compound; symmetry; system; method; remark; result; experiment
rhombohedral InGa3BAs5; R3m; -; r²SCAN+SOC; -; electronic density of states near the Fermi level (within about 0.2 eV) 0.019 states/eV per atom; -
hexagonal VNbCSn; P-6m2; -; PET-MAD-S 1.6 (machine-learned potential); -; bulk modulus B0 137 GPa; -
orthorhombic ordered Cd0.5Hg0.5S0.75Se0.25; Amm2; -; r2SCAN; -; ΔEf -0.51 eV per atom; -
tetragonal MgYLu2O; P4/mmm; -; PBEsol; -; "electronic density of states near the Fermi level (within about 0.2 eV) 0.569 states/eV per atom; Voigt–Reuss–Hill shear modulus 53.85 GPa; Young's modulus E in the Hill approximation 131.6 GPa; stiffness matrix element C11 138.8 GPa; stiffness matrix element C12 56.48 GPa; stiffness matrix element C13 42.47 GPa"; -
AgCuHgPbTe4; I-4; -; PBEsol; -; electronic density of states near the Fermi level (within about 0.2 eV) 0.289 states/eV per atom; -
hexagonal V4ZnSnC2; P-6m2; -; HSE06; -; electronic density of states near the Fermi level (within about 0.2 eV) 0.451 states/eV per atom; -
zinc-blende HgTe; -; -; WC; -; volume 34.8 Å³ per atom; volume 34.01 Å³/atom (diffraction)
LiSe3S5; P1; -; r²SCAN+D3(BJ); -; ΔEf -0.17 eV per atom; -
TlHCl; I4/mmm; -; WC; -; volume 28.1 Å³ per atom; -
rhombohedral CaCd2Zn2Te5; R3m; -; PET-OMat-S (machine-learned potential); -; volume 35.1 Å³ per atom; -
triclinic Na2BeGeSe3S; P1; -; r2SCAN; doubtful: two programs disagree under PBEsol; "cell parameter a 6.227 Å; cell parameter along the b axis 6.358 Å; unit cell dimension c 6.362 Å; largest Na–ligand distance in the first coordination shell 3.010 Å"; -
tetragonal LaTiAu2Zn; I-4m2; -; r2SCAN; -; ΔEf -0.54 eV per atom; -
orthorhombic Ti3Pt3GeSi2; Imm2; -; HSE06; -; computed energy gap 1.68 eV; -
BaZnCd; C2/m; on the lattice of BaZnIn; PBEsol; -; "average distance from each atom to its closest neighbor 2.956 Å; average of the 4 shortest interatomic distances from the Cd site 2.949 Å"; -
rhombohedral ordered Hg0.4Zn0.6S0.4Te0.6; R3m; -0.5% isotropic strain within the (10-10) plane; r2SCAN; -; softest optical mode frequency at q = 0 (negative if unstable) 18.18 cm-1; -
Ir5Pt3; P4/mmm; at 5 GPa; r2SCAN; -; volume 14.4 Å³ per atom; -
rhombohedral YLuAl2O6; R-3; same cell size and shape as YScAl2O6; PBEsol; -; static k value 16.1; -
RbCsAgAu3P2; Cm; -; PBEsol; -; ΔEf -0.32 eV per atom; -
tetragonal BaLa3Pd; I4mm; same cell size and shape as BaSr3Pd; HSE06; -; computed energy gap 0.00 eV; -
cubic Fe2Co; Fd-3m; -; r2SCAN; -; "electronic density of states near the Fermi level (within about 0.2 eV) 0.629 states/eV per atom; electron spin polarization in an energy window around EF -58.96 %; maximum site-projected spin moment 2.780 Bohr magnetons"; -
Hg4ZnS3Se2; R3m; -; Stillinger-Weber (force field); -; "stiffness matrix element C44 21.90 GPa; polycrystalline Poisson's ratio ν (Hill average) 0.334; longitudinal sound speed in the polycrystalline material 3.658 km/s; polycrystalline shear wave velocity 1.825 km/s; Debye characteristic temperature from elastic data 207.9 K"; -
tetragonal Cs2AuH5; I4mm; -; PBEsol+D3; -; "hole conductivity effective mass (directional harmonic mean) 1.084 m_0; Voigt–Reuss–Hill shear modulus 5.27 GPa; Young's modulus E in the Hill approximation 14.02 GPa; stiffness matrix element C11 19.72 GPa; stiffness matrix element C12 10.78 GPa"; -
monoclinic ordered Hg0.25Zn0.5Cd0.25Te; Pm; -; optB88-vdW; -; hole conductivity effective mass (directional harmonic mean) 0.087 m_0; -
omega-Nb; -; +1.5% [1-100] uniaxial strain; r2SCAN; -; softest optical mode frequency at q = 0 (negative if unstable) -161.5 cm-1; -